Simulation summary

We ran r2SCAN meta-GGA on Sc2MnAg (P4/mmm, #123) and found that its volume is 19.6 Å³/atom.
We ran r2SCAN meta-GGA on Y4Mg5Ag (C2/m) and found that its volume is 25.8 Å³/atom.
When BaMg2BiSb (P3m1, #156) is calculated with r²SCAN+rVV10, the volume is 33.0 Å³/atom.
We ran r²SCAN+rVV10 on Cs2CeNdS4 (P-3m1, #164) and found that its volume is 31.1 Å³/atom.
We ran r2SCAN meta-GGA on AgAlP2O7 (P21/c) and found that its volume is 11.1 Å³/atom.
We ran r2SCAN meta-GGA on VCr2Pt9 (P4/mmm, #123) and found that its volume is 14.8 Å³/atom.
When CaHgGe (P63mc, #186) is calculated with r2SCAN meta-GGA, the volume is 23.2 Å³/atom.
We ran r2SCAN meta-GGA on Cr2Ni6Rh (Fmmm) and found that its volume is 11.4 Å³/atom.
When NaFe2O3 (P-3m1) is measured, the volume is 10.42 Å³/atom (diffraction). We ran r²SCAN+U on NaFe2O3 (P21/m) and found that its volume is 10.6 Å³/atom.
We ran r²SCAN+rVV10 on Au2BiSb3 (R-3, #148) and found that its volume is 25.7 Å³/atom.
When AgInHfS4 (Imma, #74) is calculated with r2SCAN meta-GGA, the volume is 22.5 Å³/atom.
When PdAgZn2 (P2/m, #10) is calculated with r2SCAN meta-GGA, the volume is 14.7 Å³/atom.
We ran r²SCAN+U on CuMnO3F (C2/m, #12) and found that its volume is 9.5 Å³/atom.
When MnPd4Zn3 (Pmmm, #47) is calculated with r2SCAN meta-GGA, the volume is 14.2 Å³/atom.
Measurements on FeSiO3 (Pbca) find a volume of 10.94 Å³/atom (297 K, diffraction). We ran r²SCAN+U on FeSiO3 (Pbca, #61) and found that its volume is 11.0 Å³/atom.
In experiments on OsO2F3 (P21/c), the volume is 13.59 Å³/atom (133 K, diffraction). We ran r²SCAN+rVV10 on OsO2F3 (P21/c, #14) and found that its volume is 12.9 Å³/atom.